Simulation summary

At the PBE level, Cr7Ru6C8 (space group #175) shows a volume of 11 Å³ per atom.
According to PBE, CuZr (space group #221) has an a of 3.272 angstrom, a theoretical density of 7.337 g/cm^3, a mean nearest-neighbour distance of 2.834 angstrom and a shortest interatomic distance involving Cu of 2.834 angstrom. Experiment gives it a = 3.262 Å (CsCl type). Experiment gives CuZr (amorphous) a density of 7.3 g/cm³.
According to PW91, Ti6C5N (space group P-3m1) (remark: doubtful: it includes the strain energy of another functional's geometry) has an E_f of -1.1 eV atom⁻¹.
According to PW91, Na3AuO (space group Pm-3m) (remark: doubtful) has a static relative permittivity of 12.
At the PBE+D3(BJ) level, NaCl-type RbH shows an E_f of -0.2 eV atom⁻¹. In the lab, it shows a formation enthalpy of -12 kcal/mol (rock-salt, 298 K).
According to PET-OMat-S (machine-learned potential), MgTaNbO6 (space group #113) ((001) biaxial strain, ε = -3.6%) has a strain energy of 30.25 meV atom⁻¹ and an average in-plane stress (tensile positive) of -11.77 GPa.
At the PET-OMat-S (machine-learned potential) level, cubic Ag2O (space group #224) (under biaxial strain of -1.5% in the (001) plane, other dimensions fixed) (remark: without LO-TO splitting) shows a highest optical phonon frequency at Γ of 545 1/cm. Measurements on unstrained Ag2O (Pn-3m) find a highest zone-centre phonon of 540 cm⁻¹ (powder, 300 K, far-infrared absorption).
According to PBE, MnP-type NiSi (space group Pnma) has a DOS near EF (about ±0.2 eV) of 0.256 states/eV per atom.
According to PBE, RbGeBrI2 (space group Cm) has a volume of 45 Å³ per atom.
At the PBEsol level, ordered MgGe0.5Si0.5N2 (space group #82) shows a frequency of the lowest Γ-point optical mode (negative values denote imaginary frequencies) of 265.6 1/cm, an average ε∞ of 4.766, an orientationally averaged refractive index in the long-wavelength limit of 2.183 and an optical anisotropy Δn (ne − no) of 0.084.
At the vdW-DF2 level, layered LiCoO2 ((0001) biaxial strain, ε = +3%) shows a volume of 9 Å³ per atom. In experiments on unstrained LiCoO2 (R-3m), the volume is 8.04 Å³/atom (298 K, diffraction).
At the MACE-MPA-0 (machine-learned potential) level, ordered GaSb0.5As0.5 (space group #115) ((100) biaxial strain, ε = +1.5%) shows a strain energy of 3.959 meV atom⁻¹ and an average in-plane stress (tensile positive) of 1.561 GPa.